First-principles data

- NaCuFeO2 (space group Pnma): PBE+U average volume per atom 13 Å³ per atom
- hcp Sc (space group P63/mmc): DFT (LDA) average volume per atom 23 Å³ per atom [measured: volume 24.97 Å³/atom (diffraction)]